Computed values

Q: What does GFN1-xTB (tight binding) give for ordered Sn$_{0.2}$Si$_{0.8}$C (space group P3m1, No. 156) (+1.5% biaxial strain in the (0001) plane, other dimensions held)?
A: The energy relative to the unstrained cell is 8.242 meV/atom and the mean in-plane stress, positive in tension is 7.306 GPa.

Task: estimate the PBE0@PBE result for chalcopyrite MgSiN$_2$.
Answer: computed smallest direct gap 5.613 eV
Experimentally, MgSiN2 (Pna21) has a smallest direct gap of 6.35 eV (film, optical transmittance).

Q: What does LDA give for β-brass (CuZn)?
A: The volume is 11.9 Å³/atom.
In experiments on CuZn (Pm-3m), the volume is 12.77 Å³/atom (diffraction).

Q: What does PBE+D3(BJ) give for VCl2 (space group C2/m)?
A: The volume is 20.2 Å³/atom.

Task: estimate the PBE result for ordered Ge$_{0.25}$Si$_{0.75}$O$_2$ (space group C2, No. 5) (+1% biaxial strain in the (001) plane, other dimensions held).
Answer: hole mass (harmonic mean over directions) 2.362 m_e, energy relative to the unstrained cell 0.313 meV/atom and mean in-plane stress, positive in tension 0.545 GPa

Q: What does PBE give for a nanosheet of LaYGeI$_2$ (-0.75% biaxial strain in its plane)?
A: The mean distance to the nearest neighbour is 3.081 Å, the height between the outermost atoms is 7.364 Å, the shortest distance from Y to its first shell of neighbours is 2.945 Å and the longest distance from Y to its first shell of neighbours is 3.181 Å.

Task: estimate the PBEsol result for PdSi$_2$ (space group P6$_3$/mmc, No. 194).
Answer: computed band gap 0.00 eV

Task: estimate the r²SCAN result for ordered W$_{0.5}$Mo$_{0.5}$Se$_3$ (space group P4/mmm, No. 123).
Answer: formation energy 0.17 eV/atom

Q: What does PBE give for BaSb$_2$O$_6$ (space group P$\bar{3}$1m, No. 162) (-1.2% biaxial strain in the (0001) plane)?
A: The strain normal to the (0001) plane is 1.058 %.

Task: estimate the WC result for a sheet of AuCl.
Answer: computed band gap 2.22 eV

Q: What does MACE-MPA-0 (machine-learned potential) give for CoNi3SiGe3 (space group Pm)?
A: The lowest optical phonon at the zone centre (negative if imaginary) is 109.7 cm⁻¹.

Task: estimate the PBEsol result for LiPO$_3$ (space group R$\bar{3}$c, No. 167) (remark: without LO-TO splitting).
Answer: highest zone-center phonon frequency 1212 cm-1

Q: What does LAK give for Ta$_4$AlTe$_4$Se$_4$ (space group F$\bar{4}$3m, No. 216) (remark: doubtful: the average over energy may be far from the value at the Fermi level itself, and can even change the other way)?
A: The density of states within about 0.4 eV of the Fermi level is 0.583 states/eV per atom.

Task: estimate the PBE+D3(BJ) result for TiSnS$_4$ (space group P3m1, No. 156) (-2% biaxial strain in the (0001) plane).
Answer: computed band gap 0.20 eV

Task: estimate the rev-vdW-DF2 result for InLiO (space group Pma2, No. 28).
Answer: formation energy -1.29 eV/atom

Task: estimate the r²SCAN result for NbRuIrCo (space group Pmmm, No. 47).
Answer: density of states within about 0.2 eV of the Fermi level 0.733 states/eV per atom and mean Fermi velocity 4.423 10⁵ m/s

Task: estimate the PET-MAD-S 1.6 (machine-learned potential) result for ordered In$_{0.5}$Ga$_{0.5}$Bi (space group R$\bar{3}$m, No. 166).
Answer: bulk modulus 45 GPa

Task: estimate the PET-OMAD-S (machine-learned potential) result for epsilon-CoSi.
Answer: volume 10.5 Å³/atom

Q: What does PET-OMat-S (machine-learned potential) give for Sb$_3$InO$_4$Se$_2$ (space group Amm2, No. 38) (at 4 GPa)?
A: The volume is 16.4 Å³/atom.

Q: What does SevenNet-l3i5 (machine-learned potential) give for TiTaO$_4$ (space group I4$_1$md, No. 109)?
A: The formation energy is -2.86 eV/atom.

Task: estimate the GFN1-xTB (tight binding) result for ordered Hf$_{0.25}$Ti$_{0.75}$O$_2$ (space group Cm, No. 8) (+2.4% biaxial strain in the (001) plane).
Answer: mean electron effective mass 2.48 m_e

Task: estimate the PBE result for ordered In$_{0.25}$Ga$_{0.75}$Sb (space group Pm, No. 6) (-3% uniaxial strain along [001]).
Answer: computed band gap 0.00 eV
In the lab, unstrained In0.25Ga0.75Sb (alloy, F-43m) shows a band gap of 0.5 eV (polycrystal, 300 K, electrical and optical).

Q: What does PBEsol give for V2SeTe (space group C2/m)?
A: The density is 7.099 g/cm³, the mean distance to the nearest neighbour is 2.530 Å, the lattice constant b is 3.772 Å, the lattice constant c is 6.451 Å, the β of the conventional cell is 118.5 ° and the mean distance from the Te site to its 6 nearest neighbours is 2.767 Å.

Q: What does PBEsol give for Ga$_5$AlN$_4$As$_2$ (space group P3m1, No. 156) (+0.75% shear strain between [0001] and [1-100])?
A: The mean distance to the nearest neighbour is 2.021 Å, the shortest distance from As to its first shell of neighbours is 2.331 Å and the longest distance from As to its first shell of neighbours is 2.491 Å.

Q: What does PET-OMAD-S (machine-learned potential) give for ordered In$_{0.5}$Ga$_{0.5}$As (space group P3m1, No. 156)?
A: The volume is 25.5 Å³/atom.

Q: What does PBEsol give for K$_2$SnCl$_6$ (space group P2$_1$/c, No. 14)?
A: The volume is 28.1 Å³/atom.
Experimentally, K2SnCl6 (P4/mnc) has a volume of 27.61 Å³/atom (diffraction).

Task: estimate the PBE result for CdSnW2O8 (space group P2) (on the lattice of CdZnW2O8).
Answer: mean distance to the nearest neighbour 1.908 Å and mean distance from the Sn site to its 4 nearest neighbours 2.245 Å

Task: estimate the PET-OMat-S (machine-learned potential) result for IrCo$_3$ (space group Cmc2$_1$, No. 36) (+0.8% biaxial strain in the (001) plane).
Answer: energy relative to the unstrained cell 1.601 meV/atom and mean in-plane stress, positive in tension 2.703 GPa

Q: What does LDA give for GeSn$_2$N$_4$ (space group P2$_1$/m, No. 11)?
A: The volume is 14.8 Å³/atom.

Q: What does LDA give for NiHgF$_3$ (space group Pm$\bar{3}$m, No. 221) (no spin)?
A: The volume is 11.7 Å³/atom.

Q: What does PET-OMat-S (machine-learned potential) give for Ta$_4$VN$_5$ (space group P$\bar{6}$m2, No. 187)?
A: The elastic constant C44 is 175.1 GPa, the Poisson's ratio (Hill average) is 0.236, the longitudinal speed of sound in a polycrystal is 6.792 km/s, the transverse speed of sound in a polycrystal is 3.991 km/s and the elastic Debye temperature is 600.8 K.

Q: What does PET-OMat-S+D3(BJ) (machine-learned potential) give for BiSbS3 (space group R3m)?
A: The volume is 24.7 Å³/atom.